With r2SCAN+D4, we obtain for triclinic C10H10O2S2 in P-1 a density of 1.52 g/cm^3 and an energy above the lowest-energy combination of other phases of 204 meV atom⁻¹. With DFT-HSE06, we obtain for orthorhombic LiYSiO4 in Pbcn a heat of formation of -3.10 eV/atom. With DFT-PBE, we obtain for hexagonal Rh2Sb3 in P6_3/mmc a heat of formation of -0.32 eV/atom. With DFT-r2SCAN, we obtain for tetragonal SmFe4Al8 in I4/mmm (remark: 4f moments left out; the magnetic order is undecided) a largest local moment of 2.05 μ_B, a μ0M of 0.44 T, an abs((N_↑ − N_↓)/(N_↑ + N_↓)) at EF of 43 % and an E(lowest non-FM order) − E(FM) of 4 meV per magnetic atom. Calculations on MoSBr in F-43m with GLLB-SC yield a calculated Eg,dir − Eg (GLLB-SC) of 0.00 eV. With DFT-r2SCAN, we obtain for CaLa2Pt3Bi4 in I-42d a density of 10.91 g/cm^3, an energy above the lowest-energy combination of other phases of 52 meV atom⁻¹, an E_coh per atom of 4.53 eV/atom and a total DOS at the Fermi energy of 0.86 per eV per atom. Calculations on monoclinic CaCo2O4 in P2_1/m with DFT-HSE06 yield a calculated Eg^dir of 4.16 eV. With DFT-r2SCAN, we obtain for cubic Mn4SbTe3 in P-43m a heat of formation of -0.37 eV/atom. Calculations on orthorhombic Ba5Ti3O11 in Imm2 with DFT-r2SCAN yield a V/N of 14.6 Å³ per atom. Calculations on stishovite-type beryllium difluoride with DFT-HSE06 yield a V/N of 7.7 Å³ per atom. When BeF2 (P6222) is measured, the volume is 12.43 Å³/atom (diffraction). Calculations on orthorhombic CsFeSnS3 in Fmm2 with r2SCAN linear response, Monte Carlo yield an antiferromagnetic ordering temperature T_N from linear-response exchange parameters of 525 K. With DFT-PBE, we obtain for tetragonal magnesium carbodiimide (MgCN2) in P4_2/mmc a V/N of 21.0 Å³ per atom. Calculations on trigonal BaMg2N2 in P-3m1 with diffusion Monte Carlo on cohesion (with LDA's fixed nodes, against r2SCAN) yield a change in cohesive energy on going from DFT to diffusion QMC of -0.13 eV/atom. With r2SCAN+rVV10, we obtain for monoclinic Te8Se in C2 a heat of formation of 0.00 eV/atom. Calculations on trigonal LuCuTe2 in P3m1 with DFT-HSE06 yield a calculated E_gap of 1.28 eV. Calculations on tetragonal BaCu3O4 in P4/mmm with DFT-r2SCAN yield a V/N of 14.9 Å³ per atom. Measurements on BaCu3O4 (Cmmm) find a volume of 14.97 Å³/atom (diffraction). Calculations on hexagonal Mn2MoN3 in P6_3/mmc with DFT-r2SCAN yield a density of 7.04 g/cm^3 and a total DOS at the Fermi energy of 0.285 per eV per atom. With DFT-r2SCAN, we obtain for rhombohedral K2BaCr2O8 in R-3m a V/N of 15.5 Å³ per atom. With DFT-r2SCAN, we obtain for trigonal CaSnTeO6 in P312 a V/N of 13.4 Å³ per atom. Calculations on tetragonal RbScO2 in I-42d with DFT-HSE06 yield a heat of formation of -2.77 eV/atom. Calculations on orthorhombic iron(III) arsenate (FeAsO4) in Imma with r2SCAN+U yield a largest local moment of 3.99 μ_B, a μ0M of 0.00 T and an E(lowest non-FM order) − E(FM) of -39 meV per magnetic atom. Experiment gives FeAsO4 (P21/c) an ordered moment of 4.01 μB (for Fe, 4.2 K, time-of-flight neutron powder diffraction). Calculations on monoclinic Lu4Zr2O7N2 in C2/m with DFT-HSE06 yield a magnetic moment per atom of 0.00 μ_B/atom. With DFT-r2SCAN, we obtain for Li8Tc6O25 in P1 a heat of formation of -1.79 eV/atom. Calculations on hexagonal zirconium monoarsenide (ZrAs) in P6_3/mmc with r2SCAN+rVV10 yield a heat of formation of -1.28 eV/atom. Calculations on Mn2Rh4PbGe in P4/nmm with DFT-r2SCAN yield a calculated E_gap of 0.00 eV. With DFT-r2SCAN, we obtain for tetragonal GdRh5Tl4 in P4/m a V/N of 18.0 Å³ per atom. With DFT-r2SCAN, we obtain for Os2NbGa in Fm-3m a V/N of 14.9 Å³ per atom. With DFT-PBE, we obtain for LiSbF6 in P312 a heat of formation of -2.48 eV/atom. Calculations on orthorhombic KMnFeSe3 in C222_1 with DFT-r2SCAN yield a largest local moment of 3.78 μ_B, a μ0M of 0.00 T and an E(lowest non-FM order) − E(FM) of -488 meV per magnetic atom. With r2SCAN+U, we obtain for monoclinic K4Ti2Ta2O11 in Cm a density of 4.78 g/cm^3 and an energy above the lowest-energy combination of other phases of 50 meV atom⁻¹. Calculations on tetragonal Cs2AgPS4 in I-4 with r2SCAN+rVV10 yield a density of 3.85 g/cm^3 and an E_coh per atom of 3.46 eV/atom. Calculations on tetragonal Tl4CrMoCl8 in P4mm with r2SCAN+U+rVV10 yield a magnetic moment per atom of 0.00 μ_B/atom.